Computed values

We ran DFT (r2SCAN) on VCr2B2 in Pmma and found that its B0 is 211 GPa.
We ran optB86b-vdW on Li2SnSe3 in Cc and found that its density ρ is 4.00 g/cm^3. In experiments on Li2SnSe3 (monoclinic), the density is 4.078 g/cm³ (single crystal, calculated from X-ray cell).
When trirutile-type Li2GeF6 is calculated with r2SCAN+rVV10, the magnetic moment is 0.00 μB per atom.
We ran DFT (r2SCAN) on ScVO(BO3) in Pnma and found that its atomic volume is 10.5 Å³ per atom.
We ran DFT (r2SCAN) on double perovskite LiPr2RuO6 (remark: 4f moments left out) and found that its magnetic moment is 0.00 μB per atom.
When AgMn2Te4 in Fd-3m is calculated with DFT (PBE), the magnetic moment is 1.00 μB per atom.
We ran DFT (r2SCAN) on SrIn2 in P63/mmc and found that its density ρ is 5.90 g/cm^3, its energy above the convex hull of competing phases is -107 meV atom⁻¹, its cohesive energy per atom is 2.82 eV atom⁻¹ and its electronic density of states at the Fermi level N(EF) is 0.11 per eV per atom.
When Y2Pd3Te3 in Cc is calculated with r2SCAN+rVV10, the density ρ is 7.19 g/cm^3, the energy above the convex hull of competing phases is 30 meV atom⁻¹ and the cohesive energy per atom is 4.77 eV atom⁻¹.
When Te in I4/mmm is calculated with DFT (PBE), the density ρ is 6.51 g/cm^3, the energy above the convex hull of competing phases is 67 meV atom⁻¹, the cohesive energy per atom is 2.35 eV atom⁻¹ and the electronic density of states at the Fermi level N(EF) is 0.60 per eV per atom. In experiments on Te (P3121), the cohesive energy is 46 kcal/mol, or 1.99 eV per atom (298 K). In experiments on Te (metallic, P3121), the density is 6.25 g/cm³ (293 K).
We ran r2SCAN+D4 on IrSeBr in F-43m and found that its density ρ is 7.97 g/cm^3 and its energy above the convex hull of competing phases is 49 meV atom⁻¹.
When EuAl2H8 in I4/m is calculated with DFT (r2SCAN), the highest magnetic moment on any atom is 6.72 Bohr magnetons, the saturation magnetization is 0.46 T and the energy change from FM to the most stable non-FM ordering is 1 meV per magnetic atom.
We ran DFT (r2SCAN) on V2MoO6 in C2/m and found that its formation energy is -2.45 eV atom⁻¹.
We ran hybrid DFT (HSE06) on NiAs-type MnSe in P63/mmc and found that its theoretical smallest direct gap is 2.70 eV and its density ρ is 5.49 g/cm^3. When MnSe (F-43m) is measured, the band gap is 3.4 eV (film). When MnSe (Fm-3m) is measured, the density is 5.45 g/cm³.
We ran r2SCANh on NaZn4AsP2 in R-3m and found that its theoretical VBM–CBM gap is 1.16 eV.
When CuCrO(PO4) in C2/c is calculated with r2SCANh, the atomic volume is 10.7 Å³ per atom.
We ran DFT (r2SCAN) on Ba4Cu3FeO8 in P42/mmc and found that its magnetic moment is 0.00 μB per atom.
We ran DFT (r2SCAN) on Fe(OH)2F in P1 and found that its transport spin polarization for the optimal current direction is 0.0 %, its largest altermagnetic splitting between spin-up and spin-down bands is 0.00 eV, its average altermagnetic (AM) splitting of opposite-spin bands is 0.000 eV and its altermagnetic (AM) stabilisation energy ΔE = min(E_non-AM) − min(EAM) is 0.0 meV per magnetic atom.
When SrAcCrO4 in I4mm is calculated with r2SCAN+U, the magnetic moment is 0.00 μB per atom.
We ran r2SCAN+D4 on S2Br2 in Aea2 and found that its density ρ is 2.97 g/cm^3 and its energy above the convex hull of competing phases is 16 meV atom⁻¹.
We ran r2SCAN+rVV10 on TlReCl6 in C2/c and found that its transport spin polarization for the optimal current direction is 0.0 %, its largest altermagnetic splitting between spin-up and spin-down bands is 0.00 eV, its average altermagnetic (AM) splitting of opposite-spin bands is 0.000 eV and its altermagnetic (AM) stabilisation energy ΔE = min(E_non-AM) − min(EAM) is -9.5 meV per magnetic atom.
When α-LiIO3 is calculated with r2SCAN+rVV10, the atomic volume is 12.9 Å³ per atom. As measured, LiIO3 (P63) has a volume of 13.44 Å³/atom (diffraction).
When LiMnWCl6 in P312 is calculated with r2SCAN+U (remark: the magnetic order is undecided), the highest magnetic moment on any atom is 4.49 Bohr magnetons, the saturation magnetization is 0.00 T and the energy change from FM to the most stable non-FM ordering is -7.7 meV per magnetic atom.
We ran hybrid DFT (HSE06) on AcGeO2N in P21 and found that its theoretical smallest direct gap is 4.27 eV, its density ρ is 7.20 g/cm^3 and its energy above the convex hull of competing phases is 64 meV atom⁻¹.
When BaCrO2 in P4/mmm is calculated with r2SCAN+U, the atomic volume is 15.6 Å³ per atom.